r²SCAN predicts that AgMg(SO4)2 (C2/m, No. 12) has a largest atomic magnetic moment of 0.46 μ_B, a saturation magnetization of 0.00 T and an energy advantage of parallel spin alignment over the best alternative arrangement of -14 meV per magnetic atom.

PBE+U gives KFeO2 (P2_12_12_1, No. 19) a largest atomic magnetic moment of 3.56 μ_B, a saturation magnetization of 0.00 T and an energy advantage of parallel spin alignment over the best alternative arrangement of -385 meV per magnetic atom. Experimentally, KFeO2 (Pbca) has an ordered moment of 3.91 μB (for Fe, neutron powder diffraction).